First-principles data

ordered Sc0.6Ga0.2Al0.1In0.1N (space group Amm2, #38) was studied in DFT-r2SCAN, where its volume equals 11.0 A^3/atom.

Sn2Si2SSe7 (space group P1) was studied in DFT-PBE, where its volume equals 30.5 A^3/atom.

Within DFT-PBE, CoPt2Ni (space group Pmmm, #47) is found to have a volume of 13.4 A^3/atom.

Al6AsP2Sb3 (space group Pmm2) was studied in PET-OMat-S (machine-learned potential), where its volume equals 25.6 A^3/atom.

GeSb2Se2Te2 (space group R3m) was studied in rVV10, where its volume equals 29.7 A^3/atom.

SnSi5C6 (space group Pm, #6) was studied in PET-MAD-S 1.6 (machine-learned potential), where its volume equals 11.2 A^3/atom.

NbW3Se3STe4 (space group Pm, #6) was studied in PBE+D3(BJ), where its volume equals 22.0 A^3/atom.

Within MACE-MPA-0 (machine-learned potential), Zr2Si2SO7 (space group Cm) is found to have a volume of 12.7 A^3/atom.

Y2Re4SiGeC2 (space group Amm2) was studied in MACE-MPA-0 (machine-learned potential), where its volume equals 16.0 A^3/atom.

Within DFT-PBE, ordered Mg0.1Zn0.1Cd0.8Se (space group Pm, #6) is found to have a volume of 28.9 A^3/atom.

zinc-blende SiGe (space group F-43m) was studied in DFT (LDA), where its volume equals 21.2 A^3/atom.

Within DFT-PBEsol, Hf7TiC5 (space group Cm) is found to have a volume of 14.6 A^3/atom.

Zr2CN (space group C2/m, #12) was studied in PET-OMat-S (machine-learned potential), where its volume equals 12.6 A^3/atom.

Within GFN1-xTB (tight binding), tin (space group Ia-3, #206) is found to have a volume of 30.0 A^3/atom. When Sn (I41/amd) is measured, the volume is 27.05 Å³/atom (diffraction).

Within DFT-PBE, 3C-silicon carbide (space group F-43m, #216) is found to have a volume of 10.5 A^3/atom. In the lab, it shows a volume of 10.35 Å³/atom (diffraction).

disilicon carbide (space group C222_1, #20) was studied in non-SCC DFTB (tight binding), where its volume equals 14.6 A^3/atom.

In2AlN3 (space group Cmc2_1, #36) was studied in SevenNet-l3i5 (machine-learned potential), where its volume equals 14.0 A^3/atom.

PtOSe (space group P3m1) was studied in r²SCAN+rVV10, where its volume equals 15.0 A^3/atom.

diamond-cubic germanium (space group Fd-3m, #227) was studied in DFT-PBEsol, where its volume equals 23.0 A^3/atom. In experiments on it, the volume is 22.63 Å³/atom (298 K, diffraction).

carbon (space group Fd-3m, #227) was studied in SCAN, where its volume equals 5.6 A^3/atom. Experiment gives it a volume of 5.67 Å³/atom (313 K, diffraction).

Within DFT-PBEsol, Hf2CH (space group R-3m, #166) is found to have a volume of 12.0 A^3/atom.

Within WC, ordered InAs0.5P0.5 (space group P3m1, #156) is found to have a volume of 27.1 A^3/atom.

CsGaS2-mC16 (space group C2/c, #15) was studied in DFT-PBE, where its volume equals 33.1 A^3/atom. In experiments on it, the volume is 30.83 Å³/atom (diffraction).

Within PBE+D3, SnO2 (space group P3221) is found to have a volume of 17.1 A^3/atom. In experiments on SnO2 (P42/mnm), the volume is 11.92 Å³/atom (diffraction).

Cd6Te5Se (space group P31m, #157) was studied in PET-OMat-S+D3(BJ) (machine-learned potential), where its volume equals 33.6 A^3/atom.

B4PN3 (space group P-43m, #215) was studied in DFT-PBE, where its volume equals 7.4 A^3/atom.

Zr6CN5 (space group Cmmm, #65) was studied in DFT-PBEsol, where its volume equals 11.9 A^3/atom.

Within SevenNet-l3i5 (machine-learned potential), GeHf2O6 (space group C222, #21) is found to have a volume of 22.2 A^3/atom.

ordered Sn0.25Ge0.125Si0.625 (space group Cm, #8) was studied in GFN1-xTB (tight binding), where its volume equals 24.3 A^3/atom.

Within PBEsol+D3, tin monoxide (space group Pmn2_1, #31) (remark: doubtful: it relaxed to a cell whose proportions differ from the given one's by over 8%) is found to have a volume of 17.0 A^3/atom. Experimentally, SnO (P4/nmm) has a volume of 17.46 Å³/atom (diffraction).

Zr5CN4 (space group I4/mmm, #139) was studied in SevenNet-l3i5 (machine-learned potential), where its volume equals 12.5 A^3/atom.

CoRu3 (space group Pm-3m, #221) was studied in PET-OMat-S (machine-learned potential), where its volume equals 13.0 A^3/atom.